| Formula | Symmetry | System | experiment | Method | Remark | Result |
|---|---|---|---|---|---|---|
| FeSc5N6 | P-3m1 | - | - | PET-OMat-S (machine-learned potential) | - | volume 11 Å^3/atom |
| cubic Na3SbS4 | - | - | - | revTPSS | doubtful: it includes the strain energy of another functional's geometry | formation enthalpy -0.8 eV/atom |
| MnFe2Pd3Ni6 | Pmm2 | - | - | PBEsol | - | total magnetic moment per atom 1.2 μ_B/atom |
| Ni7Co2Fe2Mn | Pmmm | ε_biax = -3% in the (001) plane, all other strains zero | - | PBE | - | mean NN distance 2.435 angstrom; shortest Fe–neighbor distance in the first coordination shell 2.419 angstrom; longest center-to-vertex distance in the Fe coordination polyhedron 2.490 angstrom |
| SrTiO3 | R3m | - | SrTiO3 (cubic perovskite, Pm-3m): highest zone-centre phonon = 546.1 cm⁻¹ (single crystal, 300 K, FTIR reflectivity) | LDA | without LO-TO splitting | highest phonon wavenumber at q = 0 (without LO–TO splitting) 558 cm⁻¹ |
| layered TiLiO2 | - | - | - | PET-OMAD-S (machine-learned potential) | - | volume 9 Å^3/atom |
| NiRuGeSi | P4mm | - | - | PBEsol | - | c-axis resistivity–mean free path product 16.80 10⁻¹⁶ Ω m² |
| ordered In0.5Ga0.25Al0.25O | P312 | - | - | MACE-MPA-0 (machine-learned potential) | - | volume 13 Å^3/atom |
| InSb3Se2Te4 | Pm | on the lattice of BiSb3Se2Te4 | - | PBE+D3(BJ) | - | mean NN distance 2.931 angstrom; mean distance d_avg of the 6 nearest atoms from the In site 2.949 angstrom |
| SnZnCu2O4 | P4mm | under 4.5 GPa | - | r²SCAN | - | electronic density of states near the Fermi level (within about 0.2 eV) 0.269 states/eV per atom |
| Al2Hf3Ba3P2 | P-4m2 | - | - | PBE | - | crystallographic density Dx 5.036 g/cm3; mean NN distance 2.834 angstrom; a 4.770 angstrom; lattice parameter c 15.41 angstrom; mean radius of the first coordination shell around the phosphorus site 2.460 angstrom |
| Ni6ScAsP3 | P-6m2 | uniaxial [0001] strain of +2.4% | - | rev-vdW-DF2 | - | electronic density of states near the Fermi level (within about 0.4 eV) 0.549 states/eV per atom; elastic strain energy 3.721 meV atom⁻¹; applied uniaxial stress (σ > 0 for tension) 4.205 GPa |
| ordered NaCl0.5I0.5 | R-3m | - | - | RPBE | - | formation enthalpy -1.5 eV/atom |
| TaSbI | P-6m2 | - | - | PBE+D3(BJ) | - | electronic density of states near the Fermi level (within about 0.4 eV) 0.722 states/eV per atom |
| ordered Cd0.5Mg0.25Zn0.25Se | P2221 | - | - | PBE+D3 | - | theoretical direct gap Eg,dir 1.310 eV |
| MnN | Fm-3m | - | MnN (I4/mmm): bulk modulus = 173 GPa (powder, X-ray diffraction in a diamond anvil cell) | MACE-MPA-0 (machine-learned potential) | not the ground state | bulk modulus B0 98 GPa |
| PbGeO2 | P4/nmm | - | - | LDA | - | formation enthalpy -1.3 eV/atom |
| VNb2TaC2 | Cm | - | - | MACE-MPA-0 (machine-learned potential) | - | modulus of rigidity (Hill average) 79.17 GPa; Hill Young's modulus EH 213.0 GPa; νH 0.345; polycrystalline P-wave velocity 6.035 km/s; isotropic aggregate VS 2.933 km/s; elastic Debye temperature θD 414.3 K |
| Pd | - | uniaxial [111] strain of -0.5% | - | GFN1-xTB (tight binding) | - | elastic strain energy 0.036 meV atom⁻¹; applied uniaxial stress (σ > 0 for tension) -0.363 GPa |
| beta-quartz SiO2 | - | (0001) biaxial strain, ε = -1% | unstrained SiO2 (P42/mnm): optical gap = 8.75 eV (single crystal, 290 K, optical absorption threshold) | mBJ | - | theoretical direct gap Eg,dir 8.541 eV |
| NbZrTi2Si4 | Pm | - | - | PBEsol | - | electronic density of states near the Fermi level (within about 0.2 eV) 0.468 states/eV per atom |
| Ni2PdRuSi4 | Pm | - | - | SevenNet-l3i5 (machine-learned potential) | doubtful: it relaxed to a cell whose proportions differ from the given one's by over 8%; without LO-TO splitting | highest phonon wavenumber at q = 0 (without LO–TO splitting) 380 cm⁻¹ |
| Sb4S3Se3 | - | sheet | - | HSE06@PBE | - | theoretical energy gap 1.6 eV |
| MoW2N3 | P3m1 | (0001) biaxial strain, ε = -1% | - | PET-MAD-S 1.6 (machine-learned potential) | - | volume 12 Å^3/atom |